trigonal Au₄In₃Sn₂Sb [P3m1] was studied in GGA-PBEsol, where its formation energy from the elements equals -0.18 eV per atom.
α-manganese(II) molybdate was studied in r²SCAN+U, where its formation energy from the elements equals -2.05 eV per atom. When it is measured, the formation enthalpy is -284.8 kcal/mol, or -2.058 eV/atom (298 K, solution calorimetry).
Within r²SCAN+rVV10, defect chalcopyrite cadmium gallium telluride [I4̄] is found to have a formation energy from the elements of -0.44 eV per atom.
Within r²SCAN, hexagonal CaPt₃Al₂ [P6/mmm] is found to have a formation energy from the elements of -1.12 eV per atom.
Within revTPSS, B2 ScPt [Pm3̄m] is found to have a formation energy from the elements of -1.16 eV per atom. When ScPt (Pm-3m) is measured, the formation enthalpy is -209.6 kJ/mol.
Nb4AlC2 [P63/mmc] was studied in GGA-PBEsol, where its formation energy from the elements equals -0.57 eV per atom.
Within r²SCAN, CeOs2B2 [Fddd] is found to have a formation energy from the elements of -0.54 eV per atom.
Cu2InAlS4 [I-4] was studied in HSE06, where its formation energy from the elements equals -0.81 eV per atom.
MgZnSi2P4 [I-4] was studied in LAK, where its formation energy from the elements equals -0.48 eV per atom.
Within r²SCAN, tetragonal Nb₂OsB₂ [P4/mnc] is found to have a formation energy from the elements of -0.67 eV per atom.
monoclinic Sb₂(SO₃)₂(SO₄) [C2/c] was studied in HSE06, where its formation energy from the elements equals -1.21 eV per atom.
Within r²SCAN, Ti4CuO2 [Cmcm] is found to have a formation energy from the elements of -1.66 eV per atom.
cubic HfVF₆ [Fm3̄m] was studied in r²SCAN, where its formation energy from the elements equals -3.72 eV per atom.
monoclinic RbNaPbO₃ [P2₁/m] was studied in r²SCAN+rVV10, where its formation energy from the elements equals -1.40 eV per atom.
orthorhombic Cr₂C (dichromium carbide) [Pbcn] was studied in GGA-PBEsol, where its formation energy from the elements equals -0.16 eV per atom.
Ti2AlSi3 [Amm2] was studied in r²SCAN, where its formation energy from the elements equals -0.55 eV per atom.
Within r²SCAN, alpha-bismuth orthoniobate is found to have a formation energy from the elements of -2.30 eV per atom.
Within r²SCAN+rVV10, InSb3Se6 [P21/m] is found to have a formation energy from the elements of -0.36 eV per atom.
orthorhombic Sc₂Se₂S [Fddd] was studied in r²SCAN+rVV10, where its formation energy from the elements equals -2.05 eV per atom.
trigonal CaCu₂S₂ [P3̄m1] was studied in r²SCAN, where its formation energy from the elements equals -1.10 eV per atom.
monoclinic TaNbO₄ [C2/m] was studied in r²SCAN, where its formation energy from the elements equals -2.82 eV per atom.
orthorhombic Ba₃Ga₄ [Immm] was studied in r²SCAN, where its formation energy from the elements equals -0.50 eV per atom.
Within r²SCAN+rVV10, cubic C (carbon) [Fd3̄m] is found to have a formation energy from the elements of 0.07 eV per atom. When it is measured, the formation enthalpy is 1.88 kJ/mol (diamond, 298 K).
hexagonal Re₂C [P6₃/mmc] was studied in r²SCAN, where its formation energy from the elements equals -0.09 eV per atom.